Rb3NbSe3Te in Cmc21, Cm order with 40% unlike pairs; r2SCAN; volume per atom: 38 Å³ per atom
ZrAu7 in Fm-3m; PBEsol; volume per atom: 18 Å³ per atom
orthorhombic ZrNiGe in Pnma, uniaxial [010] strain of +1%; r2SCAN; volume per atom: 16 Å³ per atom
BaSb in P63/mmc; PBEsol; volume per atom: 41 Å³ per atom
tetragonal Tl2HfBr5I in I4mm; rev-vdW-DF2; volume per atom: 33 Å³ per atom
Cs4Li3AgTi2Te8 in C2, +2% biaxial strain in the (001) plane; r2SCAN; volume per atom: 38 Å³ per atom
rhombohedral MgTiBr6 in R-3; HISS; volume per atom: 27 Å³ per atom
simple cubic elemental silicon; WC; volume per atom: 16 Å³ per atom [experiment: Si (Fd-3m): volume 20.02 Å³/atom (300 K, diffraction)]
orthorhombic Zn4InPbSi2As8 in Amm2; r2SCAN; volume per atom: 23 Å³ per atom
Ba2PtCu in R3m, -2.25% biaxial strain in the (0001) plane; r2SCAN; volume per atom: 36 Å³ per atom
trigonal Rb2NaCrI6 in P-3m1; HSE06; volume per atom: 44 Å³ per atom
NiAs-type aluminium arsenide, (0001) biaxial strain, ε = +1%; GFN1-xTB (tight binding) (remark: doubtful: it relaxed to a cell whose proportions differ from the given one's by over 8%); volume per atom: 17 Å³ per atom [experiment: unstrained AlAs (F-43m): volume 22.67 Å³/atom (diffraction)]